Computed values

- C12F8N4S2 (C2/m), at 3 GPa: rVV10 volume 11 Å³ per atom
- Pt2Cu3 (I4/mmm): EAM (force field) (remark: doubtful: it relaxed to a cell whose proportions differ from the given one's by over 8%) volume 12 Å³ per atom
- LaPd5Al4 (P4/mmm): DFT-HSE06 volume 16 Å³ per atom
- AlN (Fm-3m): DFT-PBEsol volume 8 Å³ per atom; vs experiment: AlN (P63mc): volume = 10.43 Å³/atom (diffraction)
- Nb2CrPt9 (P63/mmc): DFT-PBE volume 16 Å³ per atom
- Ca3FeRuO8 (R3m): DFT-PBEsol volume 13 Å³ per atom
- PdLi4 (Immm): BEEF-vdW volume 16 Å³ per atom
- KAgHgS2 (C2/m), biaxially strained by +3% in the (010) plane: DFT-r2SCAN volume 28 Å³ per atom
- Ta2Ru5Co (P4/mmm), -3% biaxial strain in the (100) plane: PET-OMat-S (machine-learned potential) volume 14 Å³ per atom
- Pt3Pd2Cu (P-3m1), at 6 GPa: EAM (force field) volume 14 Å³ per atom
- CeAg3Bi2 (P-3m1): SevenNet-0 (machine-learned potential) volume 25 Å³ per atom
- ThTlLiSe3 (Cmcm): DFT-r2SCAN volume 29 Å³ per atom